Computed values

LDA predicts that trigonal CdSiCS (P3m1) has a hole effective mass (harmonic mean over directions) of 0.422 m_0. GGA-PBEsol predicts that GaAl2N3 (P3m1) (P3m1 order with 33% unlike pairs) has an enthalpy of formation of -1.17 eV per atom. PBE+D3(BJ) gives orthorhombic ZnIn2Se4 (Aem2) a volume per atom of 27.0 A^3/atom. Experimentally, ZnIn2Se4 (I-4) has a volume of 26.60 Å³/atom (diffraction). GFN1-xTB (tight binding) gives monoclinic ordered In0.25Ga0.25Al0.5P (Cm) (under biaxial strain of -4.5% in the (001) plane, other dimensions fixed) an energy difference ΔE with respect to the unstrained lattice of 52.45 meV atom⁻¹ and an average of the two in-plane principal stresses (tension taken as positive) of -9.062 GPa. PET-OMAD-S (machine-learned potential) gives trigonal MnCo2 (P-3m1) (at p = 5 GPa) a volume per atom of 9.8 A^3/atom. PBE+D3 gives SnSi3C2Ge2 (Pmm2) (+2.4% biaxial strain in the (100) plane, other dimensions held) a density of electronic states g(E) within roughly 0.2 eV on either side of the Fermi level of 0.238 states/eV per atom. GGA-PBEsol predicts that rhombohedral ordered Ba0.5Sr0.5HfO3 (R3m) (lattice fixed to that of BaSrTi2O6) has an average nearest-neighbor distance ⟨dNN⟩ of 2.133 Å and an average distance from the Hf site to its 6 nearest neighbors of 1.971 Å. LDA predicts that orthorhombic ZrNbMo2Si4 (Pmmm) has a density of electronic states g(E) within roughly 0.2 eV on either side of the Fermi level of 0.575 states/eV per atom. r2SCAN+D4 predicts that rhombohedral Bi5Sb3 (R3m) (under uniaxial strain of +1.6% in the [11-20] direction, other dimensions fixed) has a calculated electronic band gap of 0.00 eV. r²SCAN predicts that IrO2 (P42/mnm) (-2% uniaxial strain along [001]) has a frequency of the lowest Γ-point optical mode (negative values denote imaginary frequencies) of 170.0 cm⁻¹. GGA-PBEsol gives trigonal ordered Mg0.125Hg0.125Zn0.75S (P3m1) a hole effective mass (harmonic mean over directions) of 0.518 m_0. r²SCAN gives HfO2 (P42/nmc) (+3% uniaxial strain along [100]) (remark: without LO-TO splitting) an ω_max(Γ) of 670 cm⁻¹. As measured, unstrained HfO2 (P21/c) has a highest zone-centre phonon of 773 cm⁻¹ (Raman scattering). GGA-PBE predicts that orthorhombic ZrSi2O6 (C222) (remark: doubtful) has a hole effective mass (harmonic mean over directions) of 2.340 m_0. GGA-PBE predicts that cubic Mn3Al (Fm-3m) (remark: not the ground state) has a density of electronic states g(E) within roughly 0.2 eV on either side of the Fermi level of 1.343 states/eV per atom, a ⟨vF⟩ of 1.533 10⁵ m/s, a spin polarisation near the Fermi level of 22.50 %, a G_Hill of 89.76 GPa, a VRH-averaged elastic modulus E of 230.0 GPa and an elastic stiffness constant C11 of 239.2 GPa. GGA-PBE predicts that orthorhombic ordered SrHf0.5Zr0.5O3 (Amm2) (remark: doubtful) has a hole effective mass (harmonic mean over directions) of 1.295 m_0. GGA-PBEsol predicts that zinc-blende InP (F-43m) (-1.5% uniaxial strain along [110], other dimensions held) has a frequency of the lowest Γ-point optical mode (negative values denote imaginary frequencies) of 299.8 cm⁻¹.